First-principles data

[r²SCAN] CaAg2 in Imma, (010) biaxial strain, ε = -1.5%: volume = 23 Å³/atom [experimental value: unstrained CaAg2 (Imma): volume 23.05 Å³/atom (diffraction)]
[r²SCAN] Lu2Sc4Bi3Te3 in C2/m: volume = 27 Å³/atom
[PBEsol] ZrCuGa5 in P4/mmm: volume = 16 Å³/atom
[PET-OMAD-S (machine-learned potential)] ordered Cd0.25Hg0.25Zn0.5Se in P-42m: volume = 25 Å³/atom